Simulation summary

1. Hf3Fe2Ni (P4/mmm, No. 123), [100] axis strained uniaxially by +3%: hybrid DFT (HSE06) average volume per atom 15.8 Å3/atom
2. Au6ZnCu2 (P-1): vdW-DF3-opt1 (remark: doubtful: the cell and its end members may not have kept one structure) E_mix (ref. Au2Cu and Au2Zn, both C2/m) -7.201 meV/atom
3. Cs4Pt2S2TeSe (Cm, No. 8): DFT (r2SCAN) theoretical Eg 1.31 eV
4. Th2NSbO (P3m1): LAK (remark: doubtful: it includes the strain energy of another functional's geometry) ΔEf -2.34 eV per atom
5. Ag2CdZrTe4 (I-42m): HSE03 theoretical Eg 1.13 eV
6. Ag3TaSe2Te2 (Cmm2, No. 35): PET-MAD-S 1.6 (machine-learned potential) lowest zone-centre optic mode frequency (negative when imaginary) 32.72 1/cm, average lattice thermal conductivity at room temperature 0.996 W m-1 K-1, directionally averaged lattice thermal conductivity at room temperature without isotope scattering 0.998 W m-1 K-1
7. LaBrClI (Pm), +1.12% shear strain between [100] and [010]: DFT (PBEsol) lowest zone-centre optic mode frequency (negative when imaginary) 62.48 1/cm
8. RuRh2In2Ga (I4/mmm, No. 139): hybrid DFT (HSE06) longitudinal wave velocity of the polycrystalline aggregate 5.237 km/s, transverse sound velocity vt of the polycrystalline aggregate 2.764 km/s, Debye temperature from elastic constants 370.0 K
9. SrMgO2 (I41/amd, No. 141): DFT (r2SCAN) theoretical Eg 4.07 eV
10. BSi2P (I-42d): optB88-vdW theoretical Eg^dir 0.486 eV
11. Au2CdSnTe4 (I-42m): DFT (PBEsol) lowest zone-centre optic mode frequency (negative when imaginary) 18.03 1/cm
12. Ga2Al2AsSb3 (P3m1, No. 156): PET-OMat-S (machine-learned potential) lowest zone-centre optic mode frequency (negative when imaginary) 38.74 1/cm, average lattice thermal conductivity at room temperature 16.55 W m-1 K-1, κL perpendicular to c at room temperature 17.55 W m-1 K-1, c-axis phonon thermal conductivity κph at room temperature 14.56 W m-1 K-1, directionally averaged lattice thermal conductivity at room temperature without isotope scattering 16.78 W m-1 K-1
13. BaZnGa (P-6m2, No. 187): DFT (PBEsol) lowest zone-centre optic mode frequency (negative when imaginary) 77.03 1/cm, mean free path le of conduction electrons at room temperature 2.958 nm
14. Sr2AuSb (Amm2): PET-OMat-S (machine-learned potential) bulk modulus B 35 GPa
15. L12 TiPd3 (Pm-3m), +1% biaxial strain in the (001) plane: DFT (r2SCAN) average volume per atom 14.9 Å3/atom [experiment: unstrained TiPd3 (Pm-3m): volume 13.94 Å³/atom (diffraction)]
16. coesite (SiO2) (C2/c), -1.2% biaxial strain in the (100) plane: DFT (r2SCAN) d_max from Si to its first coordination shell 1.620 Å, lattice strain perpendicular to the (100) planes 0.616 %
17. BeCdSn2Bi4 (I-4, No. 82): PET-OMat-S (machine-learned potential) (remark: without LO-TO splitting) maximum zone-center phonon frequency (no LO-TO splitting) 401 1/cm
18. PbCdSn2Te4 (P2/m): DFT (r2SCAN) ΔEf -0.35 eV per atom
19. LiAgGa2Se4 (I-42m, No. 121): DFT-LDA average volume per atom 22.5 Å3/atom
20. Sn2GePb5 (Pm), +3% biaxial strain in the (001) plane: PET-OMat-S (machine-learned potential) average volume per atom 40.7 Å3/atom
21. KNaSb2O4 (C2, No. 5): DFT (r2SCAN) average volume per atom 18.2 Å3/atom
22. Ca3STe2 (P-3m1, No. 164), at the lattice parameters of Sr3STe2: GW (G0W0 from LDA) theoretical Eg^dir 2.923 eV
23. ZnCuAl (Ama2): DFT (PBEsol) density of states within about 0.2 eV of the Fermi energy 0.155 states/eV per atom, polarization-averaged intraband plasma energy 4.650 eV, ρ0λ averaged over transport directions 20.99 10⁻¹⁶ Ω m²
24. Ni5GeGa (P4/mmm): DFT (PBEsol) (remark: without LO-TO splitting) maximum zone-center phonon frequency (no LO-TO splitting) 297 1/cm